Calculated properties

1. K2Co3PdO6 (C2/m): PBE+U lattice parameter a 10.57 Å, unit-cell parameter b 6.090 Å, c lattice constant 7.111 Å, β angle of the conventional unit cell 119.6 degrees
2. trigonal Hg3SSeTe (P3m1), biaxial ε∥ = +0.8%, (0001) plane: DFT-PBE lattice parameter a 4.498 Å, c lattice constant 10.89 Å, D_calc 7.316 g/cm³, average nearest-neighbor distance 2.690 Å, minimum first-shell distance around Te 2.830 Å, longest center-to-vertex distance in the Te coordination polyhedron 2.864 Å
3. Mg2Ag3In3 (P-6m2), -1.2% biaxial strain in the (0001) plane: DFT-PBE lattice parameter a 6.278 Å, c lattice constant 4.823 Å, D_calc 7.229 g/cm³, average nearest-neighbor distance 3.003 Å, minimum first-shell distance around Mg 2.977 Å, longest center-to-vertex distance in the Mg coordination polyhedron 3.140 Å
4. monoclinic Hf2SiGe3N8 (Cm): DFT-PBEsol lattice parameter a 10.28 Å, unit-cell parameter b 5.948 Å, c lattice constant 6.022 Å, D_calc 7.815 g/cm³, average nearest-neighbor distance 1.935 Å, β angle of the conventional unit cell 124.4 degrees
5. hexagonal GST-147, biaxial ε∥ = +2.4%, (0001) plane: r2SCAN+rVV10 lattice parameter a 4.377 Å, c lattice constant 23.45 Å, D_calc 6.200 g/cm³, average nearest-neighbor distance 3.037 Å, minimum first-shell distance around Sb 3.024 Å, longest center-to-vertex distance in the Sb coordination polyhedron 3.199 Å [measured: unstrained GeSb4Te7 (hexagonal layered 12-layer stack, P-3m1): a = 4.24, c = 23.8 Å (powder X-ray diffraction); unstrained GeSb4Te7 (trigonal, P-3m1): density = 6.503 g/cm³ (calculated from lattice parameters)]
6. Rb2PbCdBr6 (P4/mmm), at 1.5 GPa: DFT-PBE lattice parameter a 5.711 Å, c lattice constant 11.19 Å, D_calc 4.415 g/cm³, average nearest-neighbor distance 2.989 Å, Cd-site bond length averaged over the 2 nearest neighbours 2.646 Å
7. orthorhombic Ga2AsSb (Pmc2_1), -2% uniaxial strain parallel to [100]: DFT-PBE lattice parameter a 4.138 Å, unit-cell parameter b 7.344 Å, c lattice constant 6.967 Å, D_calc 5.272 g/cm³, average nearest-neighbor distance 2.534 Å, minimum first-shell distance around As 2.493 Å
8. monoclinic Pb4S2SeTe (Pm), biaxial ε∥ = +2.25%, (100) plane: rev-vdW-DF2 lattice parameter a 4.296 Å, unit-cell parameter b 4.454 Å, c lattice constant 12.68 Å, D_calc 7.527 g/cm³, average nearest-neighbor distance 2.921 Å, minimum first-shell distance around S 2.818 Å